Calculations on Fe2Ir4Pt3 (space group C2/m) with MACE-MPA-0 (machine-learned potential) (remark: not the ground state) yield a volume of 14.4 Å3/atom. Calculations on cubic intermetallic PtIn (space group Pm-3m) with r2SCAN yield a volume of 17.7 Å3/atom. With r2SCAN, we obtain for monoclinic AuBa4PSeS (space group Pm) a volume of 35.8 Å3/atom. With rVV10, we obtain for NbV2S6 (space group P-31m) a volume of 18.6 Å3/atom. With r2SCAN, we obtain for triclinic potassium rubidium thorium selenide (K5Rb3Th2Se8) (space group P1) a volume of 38.4 Å3/atom. Calculations on hexagonal iron sulfide (Fe3S4) (space group P63/m) with PBEsol yield a volume of 14.8 Å3/atom. In experiments on Fe3S4 (R-3m), the volume is 17.13 Å³/atom (diffraction). With HSE06, we obtain for cubic francium palladium hydride (Fr2PdH6) (space group Fm-3m) a volume of 21.7 Å3/atom. With PET-MAD-S 1.6+D3(BJ) (machine-learned potential), we obtain for rhombohedral gold copper fluoride (AuCuF6) (space group R-3) a volume of 13.1 Å3/atom. Calculations on Hf3Sc3Ru4Ni2 (space group I4/mmm) with HSE06 yield a volume of 16.3 Å3/atom. Calculations on triclinic Ni2SeTe2 (space group P-1) with r2SCAN yield a volume of 20.6 Å3/atom. Calculations on tetragonal Ge5C3 (space group I-42m) with PET-OMAD-S+D3(BJ) (machine-learned potential) yield a volume of 13.9 Å3/atom. Calculations on TiSi (space group Cmmm) with rVV10 yield a volume of 14.7 Å3/atom. Calculations on monoclinic K3BP2 (space group C2/c) with PET-OMat-S+D3(BJ) (machine-learned potential) yield a volume of 27.9 Å3/atom. In experiments on it, the volume is 29.20 Å³/atom (diffraction). With MACE-MPA-0 (machine-learned potential), we obtain for orthorhombic intermetallic Ag5Cu2Au (space group Pmm2) a volume of 16.5 Å3/atom. Calculations on orthorhombic cesium potassium arsenide (CsKAs3) (space group Fmmm) with PBEsol yield a volume of 35.0 Å3/atom. With PET-OMat-S (machine-learned potential), we obtain for orthorhombic intermetallic SrMg5In2 (space group Immm) (remark: doubtful: it relaxed to a cell whose proportions differ from the given one's by over 8%) a volume of 26.9 Å3/atom.